First-principles data

compound; symmetry; case; expt.; theory; result
Na2CN2; C2/m; for T = 300 K; -; DFT (r2SCAN); "phonon thermal conductivity 6.7 W/m-K; lattice thermal conductivity without isotope scattering 6.8 W/m-K; κph with boundary scattering for 100 nm grains 5.7 W/m-K; thermal diffusivity due to phonons 2.8 mm²/s; heat-capacity-weighted anharmonic linewidth-to-frequency ratio in percent 2.1"
Zn4P6N12S; I-43m; at 600 K; -; DFT (r2SCAN); "phonon thermal conductivity 13 W/m-K; κph with boundary scattering for 100 nm grains 5.6 W/m-K; thermal diffusivity due to phonons 4.6 mm²/s"
NaBC4O8; Cmcm; for T = 300 K; -; DFT (r2SCAN); "lattice contribution to the thermal conductivity parallel to a 1.3 W/m-K; phonon thermal conductivity parallel to c 1.5 W/m-K"
CrVMoO7; P-1; at 600 K; -; r²SCAN+U; "lattice contribution to the thermal conductivity parallel to a 2.4 W/m-K; lattice thermal conductivity along the b axis 1.6 W/m-K; phonon thermal conductivity parallel to c 1.8 W/m-K"
ZnS2O6F2; P-3; for T = 300 K; -; r²SCAN+rVV10; "phonon thermal conductivity 1.9 W/m-K; lattice thermal conductivity without isotope scattering 2.0 W/m-K; κph with boundary scattering for 100 nm grains 1.7 W/m-K; thermal diffusivity due to phonons 0.91 mm²/s; heat-capacity-weighted anharmonic linewidth-to-frequency ratio in percent 3.1"
FeH2P2O7; C2/c; for T = 300 K; -; r²SCAN+U; "lattice contribution to the thermal conductivity parallel to a 4.0 W/m-K; lattice thermal conductivity along the b axis 3.7 W/m-K; phonon thermal conductivity parallel to c 3.3 W/m-K"
AgBS2; R3c; for T = 300 K; -; DFT (r2SCAN); phonon thermal conductivity parallel to c 0.44 W/m-K
CaH2P2O7; C2/c; for T = 300 K; -; DFT (r2SCAN); "lattice contribution to the thermal conductivity parallel to a 4.5 W/m-K; lattice thermal conductivity along the b axis 3.4 W/m-K; phonon thermal conductivity parallel to c 3.5 W/m-K"
MgFeP4O12; C2/c; for T = 600 K; -; r²SCAN+U; "phonon thermal conductivity 1.6 W/m-K; lattice thermal conductivity without isotope scattering 1.6 W/m-K; thermal diffusivity due to phonons 0.56 mm²/s; heat-capacity-weighted anharmonic linewidth-to-frequency ratio in percent 3.9"
Ba2MgB6O12; R-3; for T = 600 K; -; DFT (r2SCAN); "lattice contribution to the thermal conductivity parallel to a 1.9 W/m-K; lattice thermal conductivity along the b axis 1.9 W/m-K; phonon thermal conductivity parallel to c 1.4 W/m-K"
KHC3O2; P2_1/c; for T = 300 K; -; DFT (r2SCAN); lattice thermal conductivity along the b axis 0.97 W/m-K
KVO2(SO4); P2_12_12_1; for T = 300 K; -; DFT (r2SCAN); lattice contribution to the thermal conductivity parallel to a 1.6 W/m-K
Ca4YO(BO3)3; Cm; for T = 300 K; thermal conductivity 3.01 W/(m K) (single crystal, along Z, 293 K, along dielectric axis Z); DFT (r2SCAN); "phonon thermal conductivity 2.0 W/m-K; lattice thermal conductivity without isotope scattering 2.0 W/m-K; κph with boundary scattering for 100 nm grains 1.8 W/m-K; thermal diffusivity due to phonons 0.85 mm²/s; heat-capacity-weighted anharmonic linewidth-to-frequency ratio in percent 4.3"
AlNbO4; I41md; at 300 K; AlNbO4 (C2/m): thermal conductivity 2 W/(m K) (polycrystal, 90.6% dense, 298 K, laser flash with DSC heat capacity); DFT (r2SCAN); "phonon thermal conductivity 4.0 W/m-K; lattice thermal conductivity without isotope scattering 4.0 W/m-K; κph with boundary scattering for 100 nm grains 3.6 W/m-K; thermal diffusivity due to phonons 1.4 mm²/s; heat-capacity-weighted anharmonic linewidth-to-frequency ratio in percent 5.8"
bütschliite K2Ca(CO3)2; -; for T = 300 K; -; DFT (r2SCAN); "lattice contribution to the thermal conductivity parallel to a 2.5 W/m-K; lattice thermal conductivity along the b axis 2.5 W/m-K; phonon thermal conductivity parallel to c 1.8 W/m-K"
tavorite LiFe(SO4)F; P-1; for T = 300 K; -; r²SCAN+U; "phonon thermal conductivity 2.5 W/m-K; lattice thermal conductivity without isotope scattering 2.5 W/m-K; κph with boundary scattering for 100 nm grains 2.2 W/m-K; thermal diffusivity due to phonons 1.0 mm²/s"
CaB5O7F3; Cmc2_1; for T = 300 K; -; DFT (r2SCAN); "lattice contribution to the thermal conductivity parallel to a 2.7 W/m-K; lattice thermal conductivity along the b axis 1.9 W/m-K; phonon thermal conductivity parallel to c 2.9 W/m-K"
berlinite (AlPO4); -; for T = 600 K; -; DFT (r2SCAN); "lattice contribution to the thermal conductivity parallel to a 2.3 W/m-K; lattice thermal conductivity along the b axis 2.3 W/m-K; phonon thermal conductivity parallel to c 4.5 W/m-K"
Ag3Sn2Si3P6; I-43m; for T = 300 K; -; DFT (r2SCAN); "phonon thermal conductivity 1.2 W/m-K; κph with boundary scattering for 100 nm grains 0.94 W/m-K; thermal diffusivity due to phonons 0.65 mm²/s"
Mn2Fe(CN)6; P-31m; at 300 K; -; DFT (r2SCAN); "phonon thermal conductivity 4.3 W/m-K; lattice thermal conductivity without isotope scattering 4.3 W/m-K; κph with boundary scattering for 100 nm grains 3.0 W/m-K; thermal diffusivity due to phonons 2.0 mm²/s; heat-capacity-weighted anharmonic linewidth-to-frequency ratio in percent 2.7"
Cs3(B12H12)Cl; R-3m; for T = 300 K; -; DFT (r2SCAN); "lattice contribution to the thermal conductivity parallel to a 0.49 W/m-K; lattice thermal conductivity along the b axis 0.49 W/m-K; phonon thermal conductivity parallel to c 0.51 W/m-K"
ZnNiP4O12; C2/c; for T = 300 K; -; r²SCAN+U; "phonon thermal conductivity 2.3 W/m-K; lattice thermal conductivity without isotope scattering 2.3 W/m-K; κph with boundary scattering for 100 nm grains 1.9 W/m-K; thermal diffusivity due to phonons 1.0 mm²/s; heat-capacity-weighted anharmonic linewidth-to-frequency ratio in percent 2.0"
Be2(BO3)F; R-3c; for T = 300 K; -; DFT (r2SCAN); "lattice contribution to the thermal conductivity parallel to a 14 W/m-K; lattice thermal conductivity along the b axis 14 W/m-K; phonon thermal conductivity parallel to c 12 W/m-K"
Sr3(BO3)2; R-3c; for T = 300 K; -; DFT (r2SCAN); phonon thermal conductivity parallel to c 1.4 W/m-K
BaAu2(SO4)4; C2/m; for T = 600 K; -; DFT (r2SCAN); lattice thermal conductivity along the b axis 2.0 W/m-K
MgCN2; P6_3/mmc; for T = 300 K; -; DFT (r2SCAN); "phonon thermal conductivity 27 W/m-K; lattice thermal conductivity without isotope scattering 28 W/m-K; κph with boundary scattering for 100 nm grains 20 W/m-K; thermal diffusivity due to phonons 11 mm²/s; heat-capacity-weighted anharmonic linewidth-to-frequency ratio in percent 1.1"
heidornite (Na2Ca3B5O8(SO4)2(OH)2Cl); -; for T = 300 K; -; DFT (r2SCAN); lattice contribution to the thermal conductivity parallel to a 1.7 W/m-K
Li2CuP2O7; C2/c; for T = 300 K; -; DFT (r2SCAN); "phonon thermal conductivity 4.2 W/m-K; lattice thermal conductivity without isotope scattering 4.2 W/m-K; κph with boundary scattering for 100 nm grains 3.0 W/m-K; thermal diffusivity due to phonons 1.9 mm²/s; heat-capacity-weighted anharmonic linewidth-to-frequency ratio in percent 1.8"
K3Lu(PO4)2; P2_1/m; for T = 300 K; -; DFT (r2SCAN); "phonon thermal conductivity 1.2 W/m-K; lattice thermal conductivity without isotope scattering 1.2 W/m-K; κph with boundary scattering for 100 nm grains 1.0 W/m-K; thermal diffusivity due to phonons 0.58 mm²/s; heat-capacity-weighted anharmonic linewidth-to-frequency ratio in percent 3.3"
CaNiP4O12; C2/c; for T = 300 K; -; r²SCAN+U; "lattice contribution to the thermal conductivity parallel to a 2.1 W/m-K; lattice thermal conductivity along the b axis 2.6 W/m-K; phonon thermal conductivity parallel to c 2.1 W/m-K"
szomolnokite (FeSO4·H2O); C2/c; for T = 300 K; -; r²SCAN+U; "lattice contribution to the thermal conductivity parallel to a 4.0 W/m-K; lattice thermal conductivity along the b axis 3.4 W/m-K; phonon thermal conductivity parallel to c 3.2 W/m-K"
Na3POS3; Cmc2_1; for T = 300 K; -; DFT (r2SCAN); "phonon thermal conductivity 1.3 W/m-K; lattice thermal conductivity without isotope scattering 1.3 W/m-K; heat-capacity-weighted anharmonic linewidth-to-frequency ratio in percent 5.8"